Calculated properties

Experimentally, TiGe2 (Fddd) has a volume of 15.97 Å³/atom (diffraction).
Q: What does PET-OMat-S (machine-learned potential) give for titanium digermanide (TiGe₂) (No. 139)?
A: The volume is 16 Å³ per atom.

Task: estimate the DFT-PBEsol result for InGaAlN3 (Cc) (+1.2% biaxial strain in the (100) plane).
Answer: volume 12 Å³ per atom